Simulation summary

| Formula | Space group | System | Functional | V/N [Å³/atom] | measured |
|---|---|---|---|---|---|
| Sr8Y3Cu8GaNb4O32 | Imm2, No. 44 | - | r2SCAN | 12 | - |
| titanium niobium sulfide TiNbS4 | C2/m, No. 12 | - | optB86b-vdW | 19 | - |
| Al2GeI8 | C2/m, No. 12 | - | r2SCAN+rVV10 | 40 | - |
| Ag2MoO4 | Fd-3m | - | r2SCAN+U+rVV10 | 14 | volume = 14.45 Å³/atom (298 K, diffraction) |
| Co2AlSn | Fm-3m | - | r2SCAN | 13 | - |
| hafnium titanium oxide Hf2TiO6 | C2/m, No. 12 | - | r2SCAN+U | 11 | - |
| tantalum niobium oxide TaNb2O6 | P42/mnm, No. 136 | - | PBEsol | 12 | - |
| Ba7MnAl16O32 | P1 | - | r2SCAN | 15 | - |
| TiVC2 | R-3m | - | r2SCAN | 9 | - |
| Ta-Mo-Fe compound Ta6Mo5Fe | Immm, No. 71 | - | r2SCAN | 16 | - |
| InSe3 | P1 | - | r2SCAN | 30 | - |
| ErBiO3 | R3c | - | HSE06 | 16 | - |
| Ti32C16ON16 | R3m, No. 160 | no spin | r2SCAN | 10 | - |
| zirconium manganese germanide ZrMnGe | Pnma, No. 62 | - | r2SCAN | 17 | - |
| Ta-Nb compound TaNb3 | Fm-3m, No. 225 | - | r2SCAN | 18 | - |
| Ta-Fe-Al compound Ta3Fe8Al | P3m1, No. 156 | - | r2SCAN | 13 | - |
| Bi5Nb3O15 | Pnc2 | - | r2SCAN+rVV10 | 14 | - |
| V-Ru compound V2Ru | I4/mmm, No. 139 | - | r2SCAN | 13 | - |
| Li-Y-Ga compound LiYGa4 | P-6m2, No. 187 | - | r2SCAN | 18 | volume = 18.48 Å³/atom (diffraction) |
| lutetium bismuth gold oxide Lu16Bi15AuO48 | P1, No. 1 | no spin | r2SCAN | 15 | - |
| BaCaLaBiO6 | P42/nnm, No. 134 | - | r2SCANh | 15 | - |
| pyrochlore mercury pyroantimonate | - | - | r2SCAN+rVV10 | 13 | - |
| magnesium zinc phosphide MgZn2P2 | P-3m1, No. 164 | - | r2SCAN | 17 | - |
| BiGeTe3 | R-3, No. 148 | - | r2SCAN+rVV10 | 34 | - |
| cubic sodium tungsten bronze Na3W4O12 | Im-3, No. 204 | - | r2SCAN | 12 | - |
| Y-Tl compound Y5Tl3 | P63/mcm, No. 193 | - | r2SCAN | 29 | - |
| AsTeSe2 | P1, No. 1 | - | vdW-DF3-opt2 | 29 | - |
| tetragonal sodium tetrathiophosphate | - | - | r2SCAN | 21 | volume = 21.44 Å³/atom (300 K, diffraction) |
| La8Ti7Sb8SiO48 | P312, No. 149 | - | HSE06 | 13 | - |
| MgZnSnO4 | P4122 | - | r2SCAN | 11 | - |
| Li-Ag compound Li7Ag24 | Amm2, No. 38 | no spin | r2SCAN | 17 | - |
| zirconium bismuth telluride Zr3BiTe | P4/nmm, No. 129 | - | r2SCAN+rVV10 | 26 | - |